{"compound": "Al3Ni5Zn2", "space_group": "P4/mmm", "system": "biaxial ε∥ = -1%, (100) plane", "method": "LDA", "average volume per atom [Å³ per atom]": 11.2}
{"compound": "SnCSi2O8", "space_group": "Imm2", "system": "at 5 GPa", "method": "PET-MAD-S 1.6 (machine-learned potential)", "average volume per atom [Å³ per atom]": 8.7}
{"compound": "Ru3Si3VZr2", "space_group": "Amm2", "method": "PBE", "average volume per atom [Å³ per atom]": 15.3}
{"compound": "CdO4Sn2Zn", "space_group": "Imm2", "method": "r²SCAN+D3(BJ)", "average volume per atom [Å³ per atom]": 16.4}
{"compound": "Sn2HfSiO8", "space_group": "R3m", "method": "r2SCAN", "average volume per atom [Å³ per atom]": 25.5}
{"compound": "VTaC2", "space_group": "P4/mmm", "method": "PBEsol", "average volume per atom [Å³ per atom]": 10.0}
{"compound": "C2Zr3", "space_group": "P63/mmc", "method": "MACE-MPA-0 (machine-learned potential)", "average volume per atom [Å³ per atom]": 15.9}
{"compound": "zinc-blende vanadium(III) nitride", "method": "PET-OMat-S (machine-learned potential)", "remark": "not the ground state", "average volume per atom [Å³ per atom]": 11.0, "expt.": "VN (Fm-3m): volume = 8.82 Å³/atom (293 K, diffraction)"}
{"compound": "MoWN2", "space_group": "P-6m2", "system": "P-6m2 order with 6% unlike pairs", "method": "PBE", "average volume per atom [Å³ per atom]": 10.1}
{"compound": "As2Cu2Sr", "space_group": "P-3m1", "method": "PBEsol", "average volume per atom [Å³ per atom]": 20.1}
{"compound": "perovskite calcium titanium trioxide", "space_group": "Pnma", "system": "under uniaxial strain of -0.5% in the [001] direction", "method": "PBEsol", "average volume per atom [Å³ per atom]": 11.0, "expt.": "unstrained CaTiO3 (Pnma): volume = 11.18 Å³/atom (diffraction)"}
{"compound": "AlAs6Y5", "space_group": "P-6m2", "method": "PBEsol", "average volume per atom [Å³ per atom]": 28.3}
{"compound": "IrPdGe", "space_group": "P4/nmm", "method": "LDA", "average volume per atom [Å³ per atom]": 15.0}
{"compound": "CrMo5N8Ti2", "space_group": "P3m1", "system": "biaxial ε∥ = +2%, (0001) plane", "method": "PET-OMat-S (machine-learned potential)", "average volume per atom [Å³ per atom]": 10.1}
{"compound": "AlBN2", "space_group": "P3m1", "method": "PET-MAD-S 1.6 (machine-learned potential)", "average volume per atom [Å³ per atom]": 8.2}
{"compound": "ordered In1.5Al0.5O3", "space_group": "R3", "system": "biaxial ε∥ = +2.4%, (0001) plane", "method": "PBE", "average volume per atom [Å³ per atom]": 12.3}